[rVV10] rhombohedral Sr3Bi2Se6 (strontium bismuth selenide) in R-3m, uniaxially strained by -1% along [1-100]: calculated direct band gap = 0.596 eV
[DFT (PBEsol)] tetragonal Ba2CuO2F2 in I4/mmm, shear strain of +5.4% between the [110] and [001] directions (remark: without LO-TO splitting): highest optical phonon frequency at Γ = 540 cm^-1
[BEEF-vdW] monoclinic Sr2ZnCdO2S2 in Cm: E_form = -1.8 eV atom⁻¹
[RPA@r2SCAN] trigonal PdNi2InSb (palladium nickel indium antimonide) in P3m1 (remark: doubtful: it includes the strain energy of another functional's geometry): E_form = -0.3 eV atom⁻¹
[WC] cubic MnAu2Ga intermetallic in Fm-3m, uniaxially strained by -1.2% along [110]: DOS within ~0.2 eV of EF = 0.425 states/eV per atom, ⟨vF⟩ = 7.729 10⁵ m/s, spin polarization near the Fermi level = -19.90 %, largest single-site spin moment (m_max) = 3.876 μB
[HSE06 hybrid DFT] rhombohedral KZrTe2 (potassium zirconium telluride) in R3m: atomic volume = 31 Å³ per atom
[PET-OMAD-S (machine-learned potential)] orthorhombic Li2CaGeSe2S2 in Fmm2: atomic volume = 21 Å³ per atom
[vdW-DF3-opt1] BaMg2PAs in P3m1: E_form = -1.0 eV atom⁻¹
[HSE06 hybrid DFT] rhombohedral MgZnSeTe in R3m, +1.6% (0001) biaxial strain, out-of-plane dimension fixed: calculated electronic band gap = 2.4 eV
[AM05] η-manganese(II) nitride: magnetization M = 0.0 μB/atom
[SOGGA] trigonal Hf2Se3Te in P3m1: DOS within ~0.2 eV of EF = 0.200 states/eV per atom
[PET-OMat-S (machine-learned potential)] orthorhombic HfPt intermetallic in Pmma: atomic volume = 18 Å³ per atom [experiment: HfPt (Pm-3m): volume 16.85 Å³/atom (diffraction)]